Calculated properties

PBEsol gives the (100) surface of Mg5HfAu6 (C2/m) (20.9 Å film) a calculated band-gap energy of 0.00 eV.
rMS-RPBEl predicts that the neutral Bi vacancy (VBi) in Y4BiTe3 (Cmmm) (supercell size: 32 atoms) has a density of states within about 0.4 eV of the Fermi energy of 0.561 states/eV per atom.
r2SCAN gives the (111) surface of Ti6Sn2O (Fm-3m) (9.5 Å film) a density of states within about 0.2 eV of the Fermi energy of 1.288 states/eV per atom.
PET-MAD-S 1.6 (machine-learned potential) predicts that Ir2SnPb7 (Cm) has a volume of 26.6 Å3/atom.
HISS gives a (100)-oriented Ca3Pd2 surface (P4/mbm) (15.4 Å slab) a calculated band-gap energy of 0.00 eV.
HSE06 predicts that a (110)-oriented Ti5S4 surface (I4/m) (13.2 Å slab) has a work function φ of 3.52 eV.
HSE06+D3(BJ) gives a sheet of VSe2 (Cmce) (4 layers) (remark: doubtful) a calculated band-gap energy of 0.49 eV.
r²SCAN+rVV10 predicts that a neutral Sb antisite on the Ag site (SbAg) in Pd6AgSb (P4/mmm) (supercell size: 32 atoms, reference: pure elements) (remark: doubtful: it includes the strain energy of another functional's geometry) has an E_f of -1.68 eV.
HSE06 gives the (001) facet of spodumene (LiAlSi2O6) (7.4 Å slab) an E_vac − E_CBM of 2.43 eV.
r2SCAN predicts that substitutional P on the B site (PB) (10-fold site) in Mn5B3 (Fmmm) (on 1 of 12 sublattice sites) has a density of states within about 0.4 eV of the Fermi energy of 0.488 states/eV per atom, a spin polarization near EF of 47.72 %, a total spin moment per cell of 34.1 μ_B and a largest local magnetic moment (spin contribution) of 2.101 μ_B.
AM05 predicts that TiPtAu (P4/nmm) (remark: doubtful: it includes the strain energy of another functional's geometry) has a ΔEf of -0.73 eV atom⁻¹.
r2SCAN gives potassium hexafluorophosphate (KPF6) (R-3) an a of 7.148 angstrom, a lattice constant c of 7.026 angstrom, a density of 2.949 g cm⁻³, a mean NN distance of 1.772 angstrom and a closest atom–atom distance of 1.618 angstrom. Experimentally, KPF6 (phase not stated) has a density of 2.591 g/cm³.
rev-vdW-DF2 predicts that Pt4Se6TeS (Cm) has a volume of 20.9 Å3/atom.
revM11 predicts that α-uranium(VI) oxide (P-3m1) has a calculated maximum gap around the Fermi energy of 8.503 eV and a calculated gap between the highest occupied and lowest unoccupied levels of 8.503 eV. In experiments on UO3 (P-3m1), the band gap is 2.26 eV (film, UV-vis spectroscopy).
HSE06 gives a (010)-oriented Sr2CaGa2Ge2 surface (Immm) (9.2 Å slab) a work function φ of 3.33 eV.
r2SCAN gives a neutral H interstitial defect (H_i) in TaVSi (P-62m) (supercell size: 27 atoms, reference: pure elements) an E_f of 0.30 eV.
HSE06 gives a (11-20)-oriented Rb2MgFeH6 surface (P-3m1) (6.0 Å slab) a slab thickness between the outermost nuclei of 4.631 angstrom and a closest atom–atom distance of 1.623 angstrom.
PBEsol predicts that a slab cut parallel to the (100) plane of Fe5Pt5Pd2 (around 12 Å in thickness, indices relative to the ordered structure's axes, outermost Fe exchanged for Mn) has a mean NN distance of 2.594 angstrom, a height difference Δz between the highest and lowest atoms of 10.77 angstrom and a separation between a replacement atom and the closest atom in the rest of the thin film of 2.616 angstrom.
HSE06 predicts that In3Ga5Al2P6As4 (C2) has a calculated band-gap energy of 1.84 eV.
r2SCAN gives KNa2Au3C6 (C2/m) a volume of 20.2 Å3/atom.
r2SCAN gives V3Pd6CuAg2 (Cmmm) a density of 10.15 g cm⁻³, a mean NN distance of 2.659 angstrom, an a of 3.881 angstrom, a b of 11.72 angstrom, a lattice constant c of 7.698 angstrom and an avg. distance from Ag to its 12 NNs of 2.815 angstrom.
r2SCAN gives substitutional Cr on the W site (CrW) (site 3 of 3) in Ta6W5Al (C2/m) (on 1 of 10 sublattice sites) a substitution energy of 0.58 eV.
r2SCAN gives Mo6CoAg (Pm-3) a density of states within about 0.4 eV of the Fermi energy of 0.840 states/eV per atom, a spin polarization near EF of -15.16 % and a largest local magnetic moment (spin contribution) of 1.729 μ_B.
PBEsol gives Cd2Ir2Al3Sn (Cm) a density of states within about 0.4 eV of the Fermi energy of 0.343 states/eV per atom and a ΔE_mix vs. Cmcm CdIrSn2 and Cmcm CdIrAl2 of -11.58 meV per atom.